Simulation summary

monoclinic CCrNTi (space group #8)
functional: PBEsol
formation energy: -0.86 eV per atom

trigonal CsF6HfK (space group #156)
functional: WC
formation energy: -3.69 eV per atom

AlSb (space group Cmcm)
functional: PET-OMat-S (machine-learned potential)
formation energy: 0.03 eV per atom
expt.: AlSb (cubic, F-43m): formation enthalpy = -50.2 kJ/mol, or -0.26 eV/atom (298 K)

AgGaSeTe (space group R3m)
functional: PBE+D3(BJ)
formation energy: 0.00 eV per atom

trigonal GePb3Sn2 (space group #156)
functional: SCAN
formation energy: 0.11 eV per atom

rock-salt ZrN (space group Fm-3m)
functional: PBE
formation energy: -1.76 eV per atom
expt.: formation enthalpy = -365.3 kJ/mol, or -1.893 eV/atom (298 K, NIST-JANAF thermochemical tables)

monoclinic Ba2F10FeHg2 (space group #12)
functional: PBE+U
formation energy: -2.83 eV per atom

trigonal CGaMo4P2 (space group #164)
functional: SevenNet-0 (machine-learned potential)
formation energy: -0.36 eV per atom

orthorhombic As3GaIn3Sb (space group #25)
functional: PBEsol
formation energy: -0.16 eV per atom

tetragonal Al2InN4Sc (space group #82)
functional: PET-OMAD-S (machine-learned potential)
formation energy: -1.14 eV per atom

trigonal CuPtSn2 (space group #164)
functional: PBE
formation energy: -0.32 eV per atom

triclinic Ca2CuF10V (space group #2)
functional: PBE+U
formation energy: -3.31 eV per atom

tetragonal Hf2O6PbSr (space group #123)
functional: SevenNet-0+D3(BJ) (machine-learned potential)
formation energy: -3.07 eV per atom

tetragonal LaNi2S6Y (space group #123)
functional: LDA
remark: doubtful: it includes the strain energy of another functional's geometry
formation energy: -1.12 eV per atom

Ag2SnMn3O8 (space group Cmc21)
functional: PBE+U
formation energy: -1.54 eV per atom

rhombohedral Al2B3Sb5 (space group #160)
functional: LDA
remark: doubtful: it includes the strain energy of another functional's geometry
formation energy: 0.33 eV per atom